With r2SCAN, we obtain for Ba2NF (R-3m) (+0.8% biaxial strain in the (0001) plane) (remark: without LO-TO splitting) a highest phonon wavenumber at q = 0 (without LO–TO splitting) of 383 cm^-1.
With r2SCAN+rVV10, we obtain for FeVO4 (F222) a DOS within ~0.4 eV of E_F of 0.157 states/eV per atom and a maximum spin magnetic moment on a single atom of 3.797 Bohr magnetons. In experiments on FeVO4 (P-1), the ordered moment is 4.51 μB (for Fe, the largest of three sites, along the ellipse's major axis, at 2 K, by neutron diffraction).
With TASK, we obtain for Sr₂MgCrO₆ (I4/m, tetragonal) (remark: doubtful) a m_e* of 1.15 m_0.
With r2SCAN, we obtain for BaMgPd₂ (R3̄m, rhombohedral) a volume per atom of 25 Å³ per atom.
With WC, we obtain for D022 NbPd3 (I4/mmm) (+5.4% shear strain between [110] and [001]) a DOS within ~0.2 eV of E_F of 0.475 states/eV per atom, an average band velocity magnitude at E_F of 4.562 10⁵ m/s, a strain energy E_s of 16.88 meV/atom and a τ_shear of 6.703 GPa.
Calculations on YLuInF₇ (Amm2, orthorhombic) with BEEF-vdW (remark: doubtful: it includes the strain energy of another functional's geometry) yield a formation energy from the elements of -3.7 eV/atom.
With PET-OMAD-S (machine-learned potential), we obtain for Cs₃As (Fm3̄m, cubic) a lowest q = 0 optical phonon frequency ν_opt (minus sign if imaginary) of 51.59 cm^-1.
Calculations on Ag₃TiF₇ (R3m, rhombohedral) with r2SCAN yield a unit-cell parameter a of 7.197 Å, a lattice parameter c of 9.721 Å, a density ρ of 5.763 g cm⁻³, an average distance from each atom to its closest neighbor of 2.060 Å, a minimum distance from F to its nearest neighbors of 1.915 Å and a longest center-to-vertex distance in the F coordination polyhedron of 1.979 Å.
Calculations on Yb2ScInO (P4/mmm) with PBEsol yield a calculated band gap of 0.0 eV.
Calculations on MgHfPtZn (F-43m) (-1.5% biaxial strain in the (001) plane) with HSE06 yield a lowest q = 0 optical phonon frequency ν_opt (minus sign if imaginary) of 95.34 cm^-1.
With PBEsol, we obtain for KSnP (R3m, rhombohedral) (remark: doubtful) a ⟨ε_∞⟩ of 9.166 and a zero-frequency electronic refractive index (directional average) of 3.028.
Calculations on Be₄IrGa (F4̄3m, cubic) with RPA@r2SCAN yield a formation energy from the elements of -0.4 eV/atom.
Calculations on MnPtNi₂ (P4/mmm, tetragonal) with PBEsol yield a longitudinal acoustic velocity (polycrystalline average) of 5.305 km s⁻¹, a shear sound speed (polycrystalline) of 2.877 km s⁻¹ and a Debye temperature from elastic constants of 416.3 K.
With PBEsol, we obtain for Hf₂GaC (R3̄m, rhombohedral) (+1.5% uniaxial strain parallel to [112̄0]) a volume per atom of 16 Å³ per atom.
With HSE06, we obtain for WZnAl₂ (I4̄m2, tetragonal) (remark: without LO-TO splitting) a highest phonon wavenumber at q = 0 (without LO–TO splitting) of 359 cm^-1.
With PBEsol+D3(BJ), we obtain for CuIn4AlS8 (P-42m) (remark: doubtful) a hole effective mass (harmonic mean over directions) of 2.201 m_0.
With HSE06, we obtain for Sn4SiGe5 (Cm) a volume per atom of 27 Å³ per atom.
Calculations on NbWTiC₃ (P3m1, trigonal) with BEEF-vdW yield a volume per atom of 13 Å³ per atom.
With PBEsol, we obtain for CsPbBr₃ (I4/mcm, tetragonal) ((110) biaxial strain, ε = +0.8%) a calculated smallest valence-to-conduction band gap at the same k-point of 1.662 eV.
With optPBE-vdW, we obtain for Au₂ZnGeTe₄ (I4̄, tetragonal) a formation energy from the elements of -0.1 eV/atom.
Calculations on Co₃Ag₂Sn (C2/m, monoclinic) with BEEF-vdW yield a DOS within ~0.2 eV of E_F of 0.870 states/eV per atom, a spin polarization P close to the Fermi level of -60.75 % and a maximum spin magnetic moment on a single atom of 1.849 Bohr magnetons.
With PBEsol, we obtain for KNa2PO4 (I-42m) a lowest q = 0 optical phonon frequency ν_opt (minus sign if imaginary) of 117.7 cm^-1, a ⟨ε_∞⟩ of 2.412, a zero-frequency electronic refractive index (directional average) of 1.553 and a n_e − n_o of 0.012.
Calculations on TaZrSi₄ (Cm, monoclinic) with r2SCAN yield a formation energy from the elements of 0.0 eV/atom.
With GW (G0W0 from PBEsol), we obtain for orthorhombic LaYO3 (Pnma) (+2.4% biaxial strain in the (001) plane) a calculated band gap of 7.2 eV.